formula, space group, system, method, remark, result, measured
Cr2PAs, Pmn21, +3% uniaxial strain along [010], LDA, -, net magnetic moment 0.44 μB/atom, -
ScInO3, "P63/mmc, #194", -, r2SCAN, -, lowest optical phonon at the zone centre (negative if imaginary) 72.23 cm⁻¹; mean electronic relative permittivity 4.250; long-wavelength refractive index (mean over directions) 2.062; birefringence (extraordinary less ordinary index) -0.036, -
β-gallium monoselenide, -, at a pressure of 0.5 GPa, LDA, without LO-TO splitting, highest zone-center phonon frequency 320 cm-1, "GaSe (hexagonal layered (beta), P63/mmc) at ambient pressure: highest zone-centre phonon 306.4 cm⁻¹ (single crystal, Raman scattering)"
aluminium nitride, "P63/mmc, #194", "under uniaxial strain of +1.5% in the [11-20] direction, other dimensions fixed", PET-MAD-S 1.6 (machine-learned potential), -, lowest optical phonon at the zone centre (negative if imaginary) 172.6 cm⁻¹, -